Calculated properties

| Compound | Symmetry | System | Method | V/N [Å^3/atom] | experimental value |
|---|---|---|---|---|---|
| Mn5RuN2 | Cmmm | - | r2SCAN meta-GGA | 12 | - |
| Pt3In4Sn | R-3m | - | r²SCAN+rVV10 | 21 | - |
| La2Zr2O7 (lanthanum zirconium oxide) | Fd-3m | - | r2SCAN meta-GGA | 14 | volume = 14.35 Å³/atom (diffraction) |
| CsRbHg | R3m | - | r2SCAN meta-GGA | 68 | - |
| Mg15Ti16RuO48 | R3 | - | r2SCAN meta-GGA | 10 | - |
| Ba2(PO4)Br | Pbcm | - | r²SCAN+rVV10 | 19 | - |
| CuCdZnTe3 | Cm | - | r²SCAN+rVV10 | 29 | - |
| Tb4Ga13 | Cmmm | - | r2SCAN meta-GGA | 20 | - |
| Ni3InN | Pm-3m | - | r2SCAN meta-GGA | 11 | - |
| MgNb2O6 (magnesium metaniobate) | P3 | - | r2SCAN meta-GGA | 12 | MgNb2O6 (Pbcn): volume = 11.31 Å³/atom (diffraction) |
| CoRh4Pd2 | R-3m | - | DFT (PBEsol) | 13 | - |
| NiW4S8 | R3m | - | r2SCAN meta-GGA | 17 | - |
| HfSeS | P-3m1 | - | r2SCAN meta-GGA | 25 | - |
| Cu2CdGeTe2S2 | C2 | - | r2SCAN meta-GGA | 24 | - |
| Al3Ge2 | P4132 | - | r2SCAN meta-GGA | 18 | - |
| polar orthorhombic hafnium dioxide | Pca2_1 | - | HSE06 hybrid DFT | 11 | HfO2 (P21/c): volume = 11.53 Å³/atom (diffraction) |
| CdGeSe2 | Pnma | - | r2SCAN meta-GGA | 27 | - |
| HfTa2N4 | Cmcm | - | r2SCAN meta-GGA | 11 | - |
| Hf4InBi2N2 | P6_3/mmc | - | r2SCAN meta-GGA | 19 | - |
| CuTiVO5 | P-1 | ISPIN = 1 | r2SCAN meta-GGA | 12 | - |
| InN (indium mononitride) | P4/nmm | - | r²SCAN+rVV10 | 15 | InN (P63mc): volume = 15.39 Å³/atom (diffraction) |
| Na16Si7O20(O2)2 | P1 | - | HSE06 hybrid DFT | 13 | - |
| Sr2CaGa2S5F2 | I-4m2 | - | r²SCAN+rVV10 | 21 | - |
| orthorhombic perovskite bismuth indate | Pna2_1 | - | HSE06 hybrid DFT | 14 | volume = 13.99 Å³/atom (diffraction) |